| Crystal | Space group | experiment | Theory | Result |
|---|---|---|---|---|
| orthorhombic CrFe3 | Immm, No. 71 | - | DFT (r2SCAN) | absorptive part ε2 of the interband dielectric function averaged from 800 to 2500 nm 40 |
| Zr2AlSe | Cmcm | - | DFT (r2SCAN) | free-carrier plasma frequency 3.35 eV; root-mean-square Fermi velocity 4.52 ×10⁵ m/s; ρ0λ product 21.7 ×10⁻¹⁶ Ω m²; lowest plasma frequency ωp 1.26 eV; maximum Drude plasma frequency 4.14 eV; best-axis ρλ 14.3 ×10⁻¹⁶ Ω m² |
| Ca2FeO3Cl | P4/nmm | ordered moment 3.89 μB (for Fe, at 4 K, by neutron diffraction, on a powder) | hybrid DFT (HSE06) | maximum absolute site-projected moment within Fe spheres 3.82 μ_B; maximum absolute site-projected moment within O spheres 0.18 μ_B |
| TaNb2Ru5 | Pbam | - | DFT (r2SCAN) | 450 nm reflectance 61 %; 550 nm reflectance 59 %; 633 nm reflectance 57 %; 650 nm reflectance 57 % |
| triclinic C38H30Ge2O2Pt | P-1, No. 2 | - | hybrid DFT (HSE06) | calculated direct band gap 2.36 eV; calculated Eg^SOC 2.33 eV; calculated smallest same-k valence-to-conduction gap with SOC 2.38 eV |
| monoclinic RbMgInBr4 | P21/m, No. 11 | - | r²SCAN+rVV10 | Mg NQCC (absolute value) 1.07 MHz; highest Mg NQR frequency 0.316 MHz; principal EFG component Vzz at the In site 3.53 ×10²¹ V/m²; electric field gradient asymmetry η at the indium nucleus 0.94; In NQCC (absolute value) 66.0 MHz; highest In NQR frequency 10.2 MHz |
| triclinic C9H9Cl2N3O3S | P-1, No. 2 | - | r²SCAN + spin-orbit coupling | valence-band spin splitting Δv 0.00 meV; valence-band spin-splitting constant 0.00 eV Å; magnitude of the conduction-band spin splitting 0.00 meV; spin-splitting coefficient α for conduction electrons 0.00 eV Å |
| monoclinic Cu2Ag2Zn3 | C2/m, No. 12 | - | DFT (r2SCAN) | free-carrier plasma frequency 8.31 eV; root-mean-square Fermi velocity 11.9 ×10⁵ m/s; ρ0λ product 8.90 ×10⁻¹⁶ Ω m²; lowest plasma frequency ωp 7.55 eV; maximum Drude plasma frequency 8.88 eV; best-axis ρλ 7.98 ×10⁻¹⁶ Ω m² |